compound & symmetry & case & experimental value & theory & remark & calculated Eg [eV] \\
\hline
Pd₂SnTm (110) & Fm-3m, No. 225 & t_film = 4.7 Å & bulk Pd2SnTm (D0_3 (BiF3 type), Fm-3m): band gap 0 eV (a metal, no gap) & PBEsol+DMFT & 4f levels left out & 0.0 \\
NTaW (11-20) & P3m1, No. 156 & t_film = 4.6 Å & - & vdW-DF & - & 0.0 \\
AlCsH₂ (100) & Cmcm, No. 63 & t_film = 14.8 Å & - & vdW-DF & - & 0.3 \\
AlMg₂O₆Sb & R3, No. 146 & - & - & r2SCAN meta-GGA & - & 4.3 \\
MgSSeZn (10-10) & P6₃mc, No. 186 & t_film = 3.5 Å & - & N12-SX & - & 3.9 \\
AlInN₂O₂Zn₂ & Pc, No. 7 & - & - & mBEEF & - & 1.5 \\
AlCo₆Fe₅ & Immm, No. 71 & - & - & r2SCAN meta-GGA & - & 0.0 \\
Br₅ClCs₂Ti (100) & I4mm, No. 107 & t_film = 7.5 Å & - & r2SCAN meta-GGA & - & 2.0 \\
MnRu₃V₂ (101) & P4/mmm, No. 123 & t_film = 5.7 Å & - & r2SCAN meta-GGA & not the ground state & 0.0 \\
Ag2In3 & P4/mbm & (100) surface, 11.2 Å film & - & vdW-DF-cx & - & 0.0 \\
CuAlGe & F-43m & (110) surface, 10.1 Å film & - & HSE06 hybrid DFT & - & 0.0 \\
matlockite-type BaFI & P4/nmm & (100) surface, 11.5 Å film & - & PBEsol+D3 & - & 4.1 \\
NbNiO₄ & I4₁md, No. 109 & - & - & HISS & - & 2.7 \\
zinc metastannate (010) & Pnc2, No. 30 & t_film = 3.9 Å & ZnSnO3 (phase not stated): band gap 3.5 eV (1e+20 carriers per cm³) & HSE06 hybrid DFT & - & 2.3 \\
AsBiSr₃ (100) & Pmmn, No. 59 & t_film = 4.8 Å & - & HSE06 hybrid DFT & - & 0.3 \\
La2AsSb & P4/mmm & (110) surface, 18.9 Å film & - & TASK & - & 0.4 \\
As₄SiSnZn₂ (100) & I-42m, No. 121 & t_film = 11.4 Å & - & DFT (PBEsol) & - & 0.5 \\
lithium thiogallate & I-42d, No. 122 & - & LiGaS2 (orthorhombic Pna21): band gap 4.15 eV (single crystal, optical absorption) & MGGAC & - & 4.4 \\
Ca4YSe5 & I4/mmm & (001) surface, 14.6 Å film & - & HISS & - & 0.0 \\
MgS₂TeZn₂ (100) & Imm2, No. 44 & t_film = 6.0 Å & - & HSE06 hybrid DFT & - & 2.5 \\
AlCr₂ (10-10) & P-3m1, No. 164 & t_film = 7.0 Å & - & HISS & - & 0.0 \\
Si₄Ti₂V₃ & P2₁/c, No. 14 & - & - & WC & - & 0.0 \\
MgNb₂S₄ (100) & Pnnm, No. 58 & t_film = 5.7 Å & - & r2SCAN meta-GGA & - & 0.5 \\
orthorhombic silver indium sulfide (100) & - & t_film = 10.5 Å & bulk AgInS2 (Pna21): band gap 1.98 eV (300 K, polarized electroreflectance) & HSE06 hybrid DFT & - & 1.9 \\